Q: What does SevenNet-0 (machine-learned potential) give for HfZrSnO6 (P3m1) (remark: without LO-TO splitting)?
A: The highest-frequency Γ mode without LO–TO splitting is 563 1/cm.

Q: What does SevenNet-0+D3(BJ) (machine-learned potential) give for Ga4PSb3 (P-4m2) (remark: without LO-TO splitting)?
A: The highest-frequency Γ mode without LO–TO splitting is 301 1/cm.

Q: What does SevenNet-0 (machine-learned potential) give for Sn2PbSeTe2 (P3m1) (remark: without LO-TO splitting)?
A: The highest-frequency Γ mode without LO–TO splitting is 152 1/cm.

Q: What does MACE-MPA-0 (machine-learned potential) give for cadmoselite (CdSe) (remark: without LO-TO splitting)?
A: The highest-frequency Γ mode without LO–TO splitting is 164 1/cm.

Q: What does PET-OMAD-S (machine-learned potential) give for CPb3 (Pm) (remark: without LO-TO splitting)?
A: The highest-frequency Γ mode without LO–TO splitting is 1619 1/cm.

Q: What does GFN1-xTB (tight binding) give for Nb2S3Se (P3m1) (remark: without LO-TO splitting)?
A: The highest-frequency Γ mode without LO–TO splitting is 340 1/cm.

Q: What does PET-OMAD-S+D3(BJ) (machine-learned potential) give for ZrSSe (P3m1) (+1.2% uniaxial strain along [11-20]) (remark: without LO-TO splitting)?
A: The highest-frequency Γ mode without LO–TO splitting is 320 1/cm.

Q: What does GGA-PBEsol give for NbTi3Si4 (Pmmm) (remark: without LO-TO splitting)?
A: The highest-frequency Γ mode without LO–TO splitting is 398 1/cm.

Task: estimate the PET-OMAD-S (machine-learned potential) result for AlGaBi2 (P4/mmm) (remark: without LO-TO splitting).
Answer: highest-frequency Γ mode without LO–TO splitting 144 1/cm

Task: estimate the LDA result for tetragonal WO3 (P4/nmm) (+1.6% biaxial strain in the (001) plane) (remark: without LO-TO splitting).
Answer: highest-frequency Γ mode without LO–TO splitting 999 1/cm

Q: What does GGA-PBEsol give for GaAlBN3 (P3m1) (remark: without LO-TO splitting)?
A: The highest-frequency Γ mode without LO–TO splitting is 1078 1/cm.

Q: What does GGA-PBE give for ZrSiN2O (P21) (remark: without LO-TO splitting)?
A: The highest-frequency Γ mode without LO–TO splitting is 931 1/cm.

Task: estimate the PET-OMat-S (machine-learned potential) result for Sr2SbNbTe6 (P-3m1) (remark: without LO-TO splitting).
Answer: highest-frequency Γ mode without LO–TO splitting 170 1/cm

Task: estimate the rigid-ion Morse (force field) result for BaSrZr2O6 (Amm2) (remark: doubtful; without LO-TO splitting).
Answer: highest-frequency Γ mode without LO–TO splitting 871 1/cm

Task: estimate the GGA-PBEsol result for a free-standing 2D crystal of PtO2 (-0.8% biaxial strain in its plane) (remark: without LO-TO splitting).
Answer: highest-frequency Γ mode without LO–TO splitting 588 1/cm

Task: estimate the GGA-PBEsol result for rhombohedral LaOF (R-3m) (remark: without LO-TO splitting).
Answer: highest-frequency Γ mode without LO–TO splitting 454 1/cm

Q: What does GGA-PBE give for CuAu (P4/mmm) (on the lattice of CuIn) (remark: without LO-TO splitting)?
A: The highest-frequency Γ mode without LO–TO splitting is 101 1/cm.

Task: estimate the GFN1-xTB (tight binding) result for TiN (+1.5% uniaxial strain along [110]) (remark: without LO-TO splitting).
Answer: highest-frequency Γ mode without LO–TO splitting 300 1/cm

Q: What does MACE-MPA-0 (machine-learned potential) give for Ta3AlC4 (Cmmm) (remark: without LO-TO splitting)?
A: The highest-frequency Γ mode without LO–TO splitting is 699 1/cm.

Q: What does EAM (force field) give for Fe4CoPdNi2 (P4/mmm) (remark: doubtful: it relaxed to a cell whose proportions differ from the given one's by over 8%; without LO-TO splitting)?
A: The highest-frequency Γ mode without LO–TO splitting is 302 1/cm.

Q: What does GGA-PBE give for Pb3S2Se (P-3m1) (+1.5% uniaxial strain along [0001], other dimensions held) (remark: without LO-TO splitting)?
A: The highest-frequency Γ mode without LO–TO splitting is 216 1/cm.

Task: estimate the AM05 result for MoGeO4 (I-4m2) (at 6 GPa) (remark: without LO-TO splitting).
Answer: highest-frequency Γ mode without LO–TO splitting 740 1/cm

Task: estimate the GGA-PBEsol result for diamond (C) (+3% uniaxial strain along [001]) (remark: without LO-TO splitting).
Answer: highest-frequency Γ mode without LO–TO splitting 1281 1/cm
Experimentally, unstrained C (diamond, Fd-3m) has a highest zone-centre phonon of 1332 cm⁻¹ (single crystal, T2g, Raman).

Task: estimate the PET-OMAD-S+D3(BJ) (machine-learned potential) result for chalcopyrite CdSiAs2 (remark: without LO-TO splitting).
Answer: highest-frequency Γ mode without LO–TO splitting 394 1/cm

Task: estimate the GGA-PBEsol result for InAlO3 (R-3c) (on the lattice of YAlO3) (remark: without LO-TO splitting).
Answer: highest-frequency Γ mode without LO–TO splitting 690 1/cm

Task: estimate the GGA-PBEsol result for InCu3O2 (R-3m) (+1.2% biaxial strain in the (0001) plane) (remark: without LO-TO splitting).
Answer: highest-frequency Γ mode without LO–TO splitting 619 1/cm

Task: estimate the MACE-MPA-0 (machine-learned potential) result for HfSnSi2O8 (I-4m2) (-3.6% biaxial strain in the (001) plane, other dimensions held) (remark: without LO-TO splitting).
Answer: highest-frequency Γ mode without LO–TO splitting 1077 1/cm

Q: What does PBE+D3(BJ) give for NbWS4 (P-6m2) (+4.5% biaxial strain in the (0001) plane, other dimensions held) (remark: without LO-TO splitting)?
A: The highest-frequency Γ mode without LO–TO splitting is 404 1/cm.

Q: What does MACE-MPA-0 (machine-learned potential) give for Pb2ZnSe3 (I4/mmm) (remark: without LO-TO splitting)?
A: The highest-frequency Γ mode without LO–TO splitting is 236 1/cm.

Q: What does GGA-PBE give for ScInN2 (R-3m) (-1.2% uniaxial strain along [1-100]) (remark: without LO-TO splitting)?
A: The highest-frequency Γ mode without LO–TO splitting is 569 1/cm.

Q: What does GGA-PBE give for spinel CdIn2O4 (Fd-3m) (remark: without LO-TO splitting)?
A: The highest-frequency Γ mode without LO–TO splitting is 561 1/cm.

Q: What does GFN1-xTB (tight binding) give for Ge7Sn (P3m1) (+3% biaxial strain in the (0001) plane) (remark: without LO-TO splitting)?
A: The highest-frequency Γ mode without LO–TO splitting is 249 1/cm.
Measurements on Ge0.875Sn0.125 (alloy, diamond cubic, biaxially strained, Fd-3m) find a highest zone-centre phonon of 291.1 cm⁻¹ (film, 300 K, Raman spectroscopy).